Benchmark for UO2(OH)2 (Pbca)

Formation energy: calculated: r2SCAN+rVV10 -2.305 eV/atom | experiment: -1533.8 kJ/mol, or -2.271 eV/atom (formation enthalpy, β, orthorhombic, 298.15 K); -1533.4 kJ/mol, or -2.2704 eV/atom (formation enthalpy, β, 298 K)
Volume: calculated: r2SCAN+rVV10 12.2 Å³/atom | experiment: 12.59 Å³/atom (diffraction)
Density: calculated: r2SCAN+rVV10 5.91 g/cm³ | experiment: 5.73 g/cm³ (β)